{"formula": "body-centered cubic Li", "xc": "r²SCAN", "atomic volume [Å^3/atom]": 21.1, "observed": "volume = 21.61 Å³/atom (293 K, diffraction)"}
{"formula": "C11b MoSi2", "case": "-0.75% biaxial strain in the (110) plane", "xc": "PBE", "D(E) averaged from about 0.2 eV below to about 0.2 eV above EF [states/eV per atom]": 0.084, "strain energy [meV/atom]": 2.662, "mean biaxial stress (tension positive) [GPa]": -4.143}